Simulation summary

Q: What does PBEsol give for Hf3HgB4Bi [No. 156]?
A: The mean atomic volume is 14 Å³/atom.

Task: estimate the r2SCAN result for La4Si4O13 [No. 2].
Answer: mean atomic volume 14 Å³/atom

Q: What does r2SCAN give for ScNi3Al2 [No. 164]?
A: The mean atomic volume is 13 Å³/atom.

Task: estimate the r2SCANh result for RaCa7W8O32 [P-4].
Answer: mean atomic volume 14 Å³/atom

Q: What does r2SCAN give for TiCoZn2 [I4/mmm]?
A: The mean atomic volume is 13 Å³/atom.

In the lab, FeAl (Pm-3m) shows a volume of 12.32 Å³/atom (diffraction).
Task: estimate the r2SCAN result for iron monoaluminide (FeAl) [No. 123].
Answer: mean atomic volume 13 Å³/atom

Q: What does PBEsol give for TaW3B4 [No. 6]?
A: The mean atomic volume is 10 Å³/atom.

Q: What does r2SCAN give for Tl3Zr6N4 [P-6m2]?
A: The mean atomic volume is 17 Å³/atom.

Task: estimate the r2SCAN result for Hf7Nb42Ge23 [Pm].
Answer: mean atomic volume 18 Å³/atom

Task: estimate the r2SCAN+rVV10 result for LiN3O4·2H2O [C2/c].
Answer: mean atomic volume 9 Å³/atom

Q: What does r2SCAN+rVV10 give for Nd2GeS [No. 15]?
A: The mean atomic volume is 26 Å³/atom.

Task: estimate the r2SCAN result for HeZr10Si6 [No. 189] (non-spin-polarized).
Answer: mean atomic volume 18 Å³/atom

Task: estimate the HSE06 result for Sc2Sn5O13 [P-1].
Answer: mean atomic volume 12 Å³/atom

As measured, BiSe (Fm-3m) has a volume of 26.87 Å³/atom (diffraction).
Q: What does r2SCAN+D4 give for BiSe [Cmcm]?
A: The mean atomic volume is 28 Å³/atom.

Q: What does r2SCAN+U give for Fe6Sb6O17 [No. 81]?
A: The mean atomic volume is 14 Å³/atom.

Q: What does r2SCAN give for KLaSiO4 [No. 14]?
A: The mean atomic volume is 14 Å³/atom.